DFT results

Calculations on TaWO₄ in Cmmm, #65 with r²SCAN yield a cell volume per atom of 11.4 Å3/atom.
Calculations on FeMn₂Ni in P4/mmm, #123 with r²SCAN yield a cell volume per atom of 10.2 Å3/atom.
Calculations on Ba₄SbNbS₈ in C2/m, #12 (ε_[010] = +2.4%, uniaxial) with r²SCAN yield a cell volume per atom of 28.3 Å3/atom.
Calculations on defect chalcopyrite ZnGa₂Se₄ in I4̄, #82 (+2% equibiaxial strain in (001)) with PET-OMat-S (machine-learned potential) yield a cell volume per atom of 25.7 Å3/atom.
Calculations on Ga₂MoO₆ in P4₂/mnm, #136 with WC yield a cell volume per atom of 10.4 Å3/atom.
With GFN1-xTB (tight binding), we obtain for CoNi₂Si₆ in I4/mmm, #139 a cell volume per atom of 14.4 Å3/atom.
Measurements on unstrained CaZn2P2 (P-3m1) find a volume of 19.31 Å³/atom (diffraction). With GGA-PBEsol, we obtain for CaZn₂P₂ in P3̄m1, #164 (+1.5% equibiaxial strain in (112̄0)) a cell volume per atom of 19.0 Å3/atom.
Measurements on unstrained In2O3 (R-3c) find a volume of 12.61 Å³/atom (diffraction). Calculations on rhombohedral In₂O₃ (ε_[0001] = +3%, uniaxial) with PET-OMat-S (machine-learned potential) yield a cell volume per atom of 13.5 Å3/atom.
Calculations on Ta3NbCo8 in R3m with GGA-PBE yield a cell volume per atom of 12.6 Å3/atom.
With LDA, we obtain for MoPb₂ in P6₄22, #181 (ε_[11̄00] = -1.5%, uniaxial) a cell volume per atom of 21.2 Å3/atom.
Calculations on CaV4O8 in R-3m with CHGNet 0.3.0 (machine-learned potential) yield a cell volume per atom of 13.4 Å3/atom.
Calculations on Ti₆CN₅ in C2/m, #12 with GGA-PBE yield a cell volume per atom of 9.7 Å3/atom.
Calculations on ordered Ta₀.₅Nb₀.₅Bi in Cm, #8 with PET-OMat-S (machine-learned potential) yield a cell volume per atom of 23.3 Å3/atom.
Measurements on ScSb (Fm-3m) find a volume of 25.05 Å³/atom (diffraction). With r²SCAN, we obtain for rock salt ScSb in Fm3̄m, #225 a cell volume per atom of 25.5 Å3/atom.
With r²SCAN, we obtain for TaTiWMo in Pmmn (-1.5% uniaxial strain along [100]) a cell volume per atom of 16.3 Å3/atom.
In experiments on unstrained Al (Fm-3m), the volume is 16.60 Å³/atom (diffraction). Calculations on alpha-Al (+2% equibiaxial strain in (001)) with GGA-PBE yield a cell volume per atom of 16.9 Å3/atom.
With WC, we obtain for HfSnO₄ in Cmmm, #65 (under 5 GPa) a cell volume per atom of 12.1 Å3/atom.
Calculations on CaYGaO₄ in I4mm, #107 with GGA-PBE yield a cell volume per atom of 12.3 Å3/atom.
With GGA-PBE, we obtain for Na4Zn4AsP3 in P-43m a cell volume per atom of 19.8 Å3/atom.
With LDA, we obtain for Cd2SeTe in R-3m a cell volume per atom of 24.2 Å3/atom.
As measured, PbTiO3 (P4mm) has a volume of 12.62 Å³/atom (298 K, diffraction). Calculations on tetragonal PbTiO₃ in P4mm, #99 with GGA-PBE yield a cell volume per atom of 14.1 Å3/atom.
In the lab, unstrained Bi2Se3 (R-3m) shows a volume of 28.38 Å³/atom (diffraction). Calculations on rhombohedral Bi₂Se₃ (+0.8% equibiaxial strain in (0001)) with PBEsol+D3(BJ) yield a cell volume per atom of 26.8 Å3/atom.
In the lab, unstrained ZnCr2O4 (Fd-3m) shows a volume of 10.32 Å³/atom (298 K, diffraction). With GGA-PBEsol, we obtain for spinel ZnCr₂O₄ (-2.4% equibiaxial strain in (001)) (remark: not the ground state) a cell volume per atom of 10.0 Å3/atom.
Calculations on K₂GeBr₆ in Fm3̄m, #225 with r²SCAN yield a cell volume per atom of 31.3 Å3/atom.
With LDA, we obtain for LaTe₃ in Cmcm, #63 (ε_[010] = +1%, uniaxial) a cell volume per atom of 31.4 Å3/atom.
With LDA, we obtain for BaCd₂P₂ in P3̄m1, #164 (+0.8% equibiaxial strain in (0001)) a cell volume per atom of 24.2 Å3/atom.
As measured, unstrained Rb2MnTe2 (Ibam) has a volume of 39.08 Å³/atom (diffraction). Calculations on Rb₂MnTe₂ in Ibam, #72 (-0.75% equibiaxial strain in (001)) with GGA-PBE yield a cell volume per atom of 40.5 Å3/atom.
In the lab, CaSi2 (P-3m1) shows a volume of 22.25 Å³/atom (diffraction). Calculations on EuGe2-type CaSi2 in P-3m1 with LAK yield a cell volume per atom of 21.7 Å3/atom.
Calculations on ZrTaTi₂Si₄ in Cmmm, #65 with optB88-vdW yield a cell volume per atom of 16.2 Å3/atom.
Calculations on Ga3P2As in P3m1 with GFN1-xTB (tight binding) yield a cell volume per atom of 23.0 Å3/atom.
In the lab, unstrained BaB2ZrO6 (R3c) shows a volume of 13.07 Å³/atom (diffraction). With GGA-PBEsol, we obtain for BaB2ZrO6 in R-3 (-1% biaxial strain in the (0001) plane) a cell volume per atom of 13.0 Å3/atom.
Calculations on BeZn3S4 in P3m1 with SevenNet-0 (machine-learned potential) yield a cell volume per atom of 18.9 Å3/atom.